* Ge5STe4(010) (space group Cm, No. 8), 8.2 Å thick layer: PET-OMat-S (machine-learned potential) surface energy per unit area 0.2 J m⁻²
* AlBP2 (space group C2/m): PBE density of states N(E) averaged over approximately E_F ± 0.2 eV 0.054 states/eV per atom
* 2H-carborundum, Ge at the C position (Ge_C), 1/18 substitution: LDA lattice parameter a 3.099 Å, unit cell dimension c 5.096 Å, doped-site bond distance d_avg, averaged over the 4 nearest neighbours 2.170 Å, change in average atomic volume 4.478 %
* CaAlGa3O7 (space group P1): MACE-MPA-0+D3(BJ) (machine-learned potential) volume per atom 13 Å^3/atom
* InGaAl2Sb4(11-20) (space group R3m, No. 160), 8.8 Å thick layer: PBE valence band maximum below the vacuum level 4.7 eV
* YScNb2O8 (space group P2, No. 3), neutral Nb vacancy (V_Nb) (4-fold site), cell size N_atoms = 24: PBEsol mean outward displacement of first-shell atoms from the defect site 0.427 Å, maximum atomic displacement in the host lattice 0.587 Å
* Al2MnCu(110) (space group P4/mmm, No. 123), 4.0 Å thick layer: PBE density of states N(E) averaged over approximately E_F ± 0.2 eV 0.517 states/eV per atom, near-E_F spin polarization -44.72 %, largest local spin magnetic moment μ_spin 3.211 μ_B
* NbWMo2S8 (space group P-6m2, No. 187), Sc at the Mo position (Sc_Mo), 1/8 substitution: r2SCAN+D3(BJ) (remark: doubtful: the cell isn't fully relaxed) density of states N(E) averaged over approximately E_F ± 0.4 eV 0.305 states/eV per atom
* HfZr3Mn8 (space group P3m1, No. 156): r2SCAN magnetization M 0.7 μB per atom
* SnGeSSe, sheet: PBEsol formation energy per atom -0.3 eV per atom
* 3R-ZrCl2 (space group R3m): PET-OMat-S+D3(BJ) (machine-learned potential) volume per atom 21 Å^3/atom [measured: volume 21.33 Å³/atom (diffraction)]
* Rb2MoAgCl6 (space group Fm-3m, No. 225), S at the Cl position (S_Cl), 1/18 substitution: PBE (remark: doubtful: it includes the strain energy of another functional's geometry) substitution energy E_sub 1.3 eV